Compound  Space group  Case  Method  Calculated direct band gap [eV]  observed
LiNaMoO4  I-4  -  TASK  5.612  -
greenockite (cadmium monosulfide)  -  uniaxial [0001] strain of +2%, laterally clamped  MGGAC  2.123  unstrained CdS (P63mc): band gap 2.42 eV